Calculated properties

compound & space group & case & theory & remark & result & expt. \\
\hline
orthorhombic In$_{2}$BF$_{5}$ & Pnnm & - & hybrid DFT (HSE06) & - & calculated least direct gap 4.07 eV & - \\
monoclinic BeGeN$_{2}$ & Pm & - & DFT (r2SCAN) & - & electron effective mass 0.31 m_e & - \\
cubic Cs3AlF6 & Fm-3m & - & DFT (r2SCAN) & without LO-TO splitting & highest zone-center phonon 564 cm-1 & - \\
Cs6HgC48 & P6/mmm & - & DFT (r2SCAN) & - & ratio of the second-greatest to the greatest of the three principal plasma energies 1; redness a* less yellowness b* -28 & - \\
orthorhombic Pd$_{3}$Sb & Cmcm & - & DFT (r2SCAN) & - & lowest optical vibration at Γ 47 cm⁻¹; highest vibration at Γ, without the longitudinal shift 211 cm⁻¹ & - \\
tetragonal CuCs$_{2}$Cl$_{7}$ & I4/mmm & - & r²SCAN+rVV10 & - & density 3.37 g/cm³; energy above competing phases -14 meV/atom; cohesive energy 2.79 eV/atom & - \\
hexagonal TcWP$_{2}$ & P$\bar{6}$m2 & - & DFT (r2SCAN) & - & magnetic moment 0.00 μB/atom & - \\
EuAg4Sb2 & R-3m, #166 & - & DFT (r2SCAN) & - & volume 22.8 Å³/atom & volume 22.72 Å³/atom (295 K, diffraction) \\
tetragonal PtTl$_{2}$Br$_{4}$ & I4/mmm & gap: HSE06, wavelength: 589, thickness: 500 & an independent-particle absorption spectrum (r²SCAN, shifted to HSE06's gap) & - & calculated height of the onset of absorption above the band gap 1.72 eV; absorption coefficient at 589 nm 0.00 per μm; limiting solar efficiency of a film 500 nm thick 1.6 %; refractive index at 589 nm 2.17; birefringence at 589 nm 0.172 & - \\
orthorhombic BeZr$_{2}$Si & Amm2 & - & DFT (r2SCAN) & - & highest vibration at Γ, without the longitudinal shift 565 cm⁻¹; lowest optical vibration 178 cm⁻¹; root-mean-square frequency of the vibrations 311 cm⁻¹ & - \\
tetragonal strontium fluoroberyllate & I4$_{1}$/a & - & DFT (r2SCAN) & - & bulk modulus 82 GPa & - \\
tetragonal TcMgLiSi & P4/nmm & - & DFT (r2SCAN) & the magnetic order is undecided & largest atomic moment 0.26 μB; magnetisation 0.00 T; size of the spin polarisation at Fermi level 0.0 %; lead of parallel spins over the best other order -2.3 meV per magnetic atom & - \\